First-principles data

With AM05, we obtain for AlLiPdZr (#215) a calculated band gap of 0.0 eV.
With HSE06, we obtain for Cd3Zn3S2Se4 (P3m1) a calculated band gap of 1.9 eV.
With HSE06, we obtain for Bi4Pt4Ti3 (#121) a calculated band gap of 0.8 eV.
Calculations on Co4Ga2MnV (#166) (+3% (0001) biaxial strain) with PBEsol yield a calculated band gap of 0.0 eV.
With LDA, we obtain for MnO4 (#10) (AFM stacking of FM (001) layers) a calculated band gap of 0.0 eV.
With HSE06, we obtain for N2OZr2 (#12) a calculated band gap of 2.9 eV.
With HSE06+D3(BJ), we obtain for HfS5Te3V3 (#156) a calculated band gap of 0.0 eV.
With r2SCAN, we obtain for O2Sc6TiZr (#8) (at the lattice parameters of Sc6HfZrO2) a calculated band gap of 0.0 eV.
Calculations on CrRbSe2 (#166) (90° spin spiral) with HSE06 yield a calculated band gap of 2.0 eV.
With r2SCAN+rVV10, we obtain for LiPtSn (#216) a calculated band gap of 0.0 eV.
Calculations on CuSnSb2 (I-42d) (-1.5% biaxial strain in the (001) plane) with HSE06 yield a calculated band gap of 0.0 eV.
Calculations on Sn3Ge (I-42d) (on the lattice of Sn3Pb) with HSE06 yield a calculated band gap of 0.0 eV.
Calculations on Hf3ScAs2 (P-4m2) with rSCAN yield a calculated band gap of 0.0 eV.
With GW (G0W0 from PBE), we obtain for hexagonal CNa2O3 (-0.5% (0001) biaxial strain) a calculated band gap of 6.0 eV.
Calculations on rock-salt LaS (#225) with HSE06 yield a calculated band gap of 0.0 eV. Experiment gives it a band gap of 0 eV (a metal, no gap).
Calculations on Ca2Ti2As2OCl2 (I4/mmm) (+1.5% biaxial strain in the (001) plane) with HSEsol yield a calculated band gap of 0.0 eV.
With HSE06@PBE, we obtain for HfSnO4 (Pmn21) (+3% uniaxial strain along [001], other dimensions held) a calculated band gap of 3.8 eV.
Calculations on CuIr3Pt4 (#123) with HSE06 yield a calculated band gap of 0.0 eV.
Calculations on AsLu2Te (#194) with HSE12 yield a calculated band gap of 0.0 eV.
Calculations on As5GaSe6Te3 (#156) with evGW0@r2SCAN yield a calculated band gap of 0.4 eV.
Calculations on SrCuAsF (P4/nmm) with BLYP yield a calculated band gap of 0.0 eV.
With r2SCAN+SOC, we obtain for AgCdMgSc3 (#139) ((110) in-plane biaxial strain of +2%, no out-of-plane cell relaxation) a calculated band gap of 0.0 eV.
Calculations on Co2Fe5Mn (#47) with r2SCAN yield a calculated band gap of 0.0 eV.
With PBEsol+DMFT, we obtain for CuZnF5 (C2/m) a calculated band gap of 4.0 eV.